DFT results

Task: estimate the PBE+D3 result for ordered CdSe0.25S0.75 [P-43m].
Answer: volume per atom 26.2 Å³ per atom

Task: estimate the rSCAN result for a (100)-oriented ZrSi3O8 surface [Cmmm] (9.1 Å thick).
Answer: calculated bandgap energy 2.50 eV

Q: What does HSE06 give for a two-dimensional structure of ordered InSe0.5Te0.5 (remark: doubtful)?
A: The electron affinity (EA) is 4.01 eV.

Q: What does PBEsol give for a sheet of Pb4SO3?
A: The ionisation energy is 4.24 eV.

Task: estimate the MACE-MPA-0 (machine-learned potential) result for a neutral Ga vacancy in a sheet of InGaSe2 (32-atom cell, from the pure elements).
Answer: ΔE_f 1.89 eV

Q: What does PBEsol give for cotunnite-type thorium disulfide?
A: The volume per atom is 21.7 Å³ per atom.
In the lab, ThS2 (Pnma) shows a volume of 22.29 Å³/atom (diffraction).

Task: estimate the r²SCAN result for ordered Mo0.5W0.5O3 [P4mm].
Answer: volume per atom 14.1 Å³ per atom

Task: estimate the HSEsol result for a two-dimensional structure of ordered ZrSeTe0.5S0.5 (remark: doubtful: the step to a band edge, which was taken from another method's bands, may not hold here).
Answer: calculated bandgap energy 0.00 eV

Task: estimate the SCAN result for a Sn_Bi center (site 1 of 2) in rhodium bismuth sulfide (Rh3Bi2S2) [C2/m] (25% Sn substitution).
Answer: DOS within ~0.4 eV of E_F 0.376 states/eV per atom

Task: estimate the PW91 result for a (11-20)-oriented ordered Ta0.5Nb0.5C surface [P-6m2] (6.1 Å thick).
Answer: calculated bandgap energy 0.00 eV

Task: estimate the PBE result for a (010)-oriented ordered Ge0.5SiSn0.5C surface [Cm] (6.9 Å thick).
Answer: electron affinity (EA) 4.44 eV

Q: What does PBE+D3(BJ) give for a two-dimensional structure of ordered Sb2S1.5Se1.5 [P2/m] (1L nanosheet) (remark: doubtful)?
A: The hole effective mass (harmonic mean over directions) is 0.920 m₀.